crystal; symmetry; case; functional; remark; result; observed
ScGaN2; P3m1, no. 156; (0001) biaxial strain, ε = -2%; DFT (PBEsol); -; volume 13 Å³ per atom; -
β-cristobalite SiO2; I-42d, no. 122; (001) biaxial strain, ε = -1%; DFT (PBEsol); -; lowest optical phonon at the zone centre (negative if imaginary) 135.2 cm⁻¹; -
InGaAlAs3; Imm2; -; DFT (PBEsol); -; "density 4.926 g/cm³; mean distance to the nearest neighbour 2.491 Å; lattice constant a 4.103 Å; lattice constant b 4.111 Å; lattice constant c 17.43 Å; mean distance from the As site to its 4 nearest neighbours 2.517 Å"; -
Al3PAs2; P3m1, no. 156; (10-10) biaxial strain, ε = -2%; DFT (r2SCAN); -; hole mass (harmonic mean over directions) 0.312 m_e; -
wurtzite BeTe; P6_3mc, no. 186; -; PET-OMAD-S (machine-learned potential); -; volume 22 Å³ per atom; -
cubic BaSnO3; Pm-3m, no. 221; at p = 5 GPa; rigid-ion Morse (force field); -; volume 14 Å³ per atom; BaSnO3 (Pm-3m) at ambient pressure: volume 13.87 Å³/atom (diffraction)
InGaAl2P4; P-42m; -; DFT (LDA); -; volume 21 Å³ per atom; -
InAlAsSb; P3m1, no. 156; -; DFT (r2SCAN); doubtful: it includes the strain energy of another functional's geometry; energy of formation -0.3 eV per atom; -
scheelite-type NaO4I; I4_1/a, no. 88; -; DFT (PBEsol); without LO-TO splitting; top optical phonon 812 cm⁻¹; highest zone-centre phonon 847.3 cm⁻¹ (powder, 293 K, Raman)
BeCdSSe; P3m1, no. 156; (0001) biaxial strain, ε = -2.25%; DFT (PBEsol); -; "elastic constant C13 46.06 GPa; elastic constant C33 175.3 GPa; elastic constant C44 23.13 GPa; energy relative to the unstrained cell 7.053 meV/atom; mean in-plane stress, positive in tension -2.548 GPa; Poisson's ratio (Hill average) 0.325"; -
alpha-LiAlO2; R-3m, no. 166; -; PW91; -; volume 8 Å³ per atom; LiAlO2 (P41212): volume 10.43 Å³/atom (345 K, diffraction)
KNa2CuO2; I4mm, no. 107; at p = 4 GPa; hybrid DFT (HSE06); -; calculated band gap 3.4 eV; -
L12 ScPt3; Pm-3m, no. 221; ε_[001] = +3%, uniaxial; PET-MAD-S 1.6 (machine-learned potential); without LO-TO splitting; top optical phonon 209 cm⁻¹; -
RbLuS2; R-3m, no. 166; -; DFT (PBEsol); -; mean electron mass 0.48 electron masses; -
GaAl2As2Sb; I-4m2, no. 119; -; PET-OMAD-S+D3(BJ) (machine-learned potential); -; energy of formation -0.2 eV per atom; -
InBSb2; P-4m2, no. 115; -; DFT (LDA); without LO-TO splitting; top optical phonon 500 cm⁻¹; -
face-centered cubic Li; -; (110) biaxial strain, ε = +3.6%; DFT (r2SCAN); -; resistivity at 300 K 8 μΩ cm; unstrained Li (bcc, Im-3m): resistivity 9.28 μΩ cm (293 K)
TaNb2; I4/mmm, no. 139; -; DFT (r2SCAN); -; "resistivity times mean free path, ρλ (mean over directions) 4.648 10⁻¹⁶ Ω m²; resistivity times mean free path, ρλ (in the basal plane) 4.330 10⁻¹⁶ Ω m²; resistivity times mean free path, ρλ (along c) 5.446 10⁻¹⁶ Ω m²; Poisson's ratio (Hill average) 0.392; longitudinal speed of sound in a polycrystal 4.635 km/s; transverse speed of sound in a polycrystal 1.954 km/s"; -
L12 TaRh3; -; -; rSCAN; -; density of states within about 0.4 eV of the Fermi level 0.547 states/eV per atom; -
hexagonal GaN; -; ε_[0001] = -2%, uniaxial; PBEsol on HSE06 bands + spin-orbit coupling; -; "electron mobility at 300 K (mean over directions) 1432 cm²/(V s); electron mobility at 300 K (along the stress) 1159 cm²/(V s); electron mobility at 300 K (across the stress, on average) 1568 cm²/(V s); hole mobility at 300 K (mean over directions) 131.5 cm²/(V s); hole mobility at 300 K (along the stress) 254.7 cm²/(V s); hole mobility at 300 K (across the stress, on average) 69.84 cm²/(V s)"; "GaN (2H, P63mc): electron mobility 900 cm²/(V s) (1e+16 carriers per cm³, 300 K, n-type, donor doping 1e16 cm-3); unstrained GaN (wurtzite, P63mc): hole mobility 30 cm²/(V s) (300 K)"
NbRuSb; F-43m; on the lattice of NbFeSb; DFT (LDA); without LO-TO splitting; top optical phonon 297 cm⁻¹; -
Li2RhGa; F-43m, no. 216; -; PET-OMAD-S (machine-learned potential); -; bulk modulus 89 GPa; -
AlBAs2; P-4m2, no. 115; -; DFT (PBEsol); -; bulk modulus 96 GPa; -
zinc-blende ZnTe; -; (001) in-plane biaxial strain of -3.6%, no out-of-plane cell relaxation; revPBE+D3(BJ); -; mean electron mass 0.11 electron masses; unstrained ZnTe (cubic, F-43m): electron mass 0.122 m_e
InGaN2; R-3m; -1% biaxial strain in the (0001) plane; GFN1-xTB (tight binding); -; "energy relative to the unstrained cell 1.597 meV/atom; mean in-plane stress, positive in tension -2.073 GPa"; -
fcc Hf; -; -; DFT (PBEsol); -; "lattice constant a 4.413 Å; density 13.80 g/cm³; mean distance to the nearest neighbour 3.120 Å"; Hf (hcp, P63/mmc): density 13.09 g/cm³ (293 K)
HfVNbN3; I4mm, no. 107; -; PET-MAD-S 1.6 (machine-learned potential); -; bulk modulus 253 GPa; -
TiTaNb2; P4mm; on the lattice of TiTaMo2; DFT (r2SCAN); -; "resistivity times mean free path, ρλ (in the basal plane) 4.288 10⁻¹⁶ Ω m²; resistivity times mean free path, ρλ (along c) 6.515 10⁻¹⁶ Ω m²"; -
B2 RuAl; Pm-3m, no. 221; at p = 6 GPa; DFT (PBEsol); -; volume 13 Å³ per atom; RuAl (Pm-3m) at ambient pressure: volume 13.39 Å³/atom (diffraction)
Ba-I; -; at p = 1.5 GPa; revTPSS; -; volume 54 Å³ per atom; Ba (Im-3m) at ambient pressure: volume 62.50 Å³/atom (5 K, diffraction)
MgZn3Se4; Cm, no. 8; -; DFT (PBE); -; "hole mass (harmonic mean over directions) 0.316 m_e; energy of mixing from ZnSe and MgSe in the P63mc structure 10.80 meV/atom"; -
B2NAs; P-4m2, no. 115; (100) in-plane biaxial strain of +2%, no out-of-plane cell relaxation; PBE+D3(BJ); -; "energy relative to the unstrained cell 11.89 meV/atom; mean in-plane stress, positive in tension 9.880 GPa"; -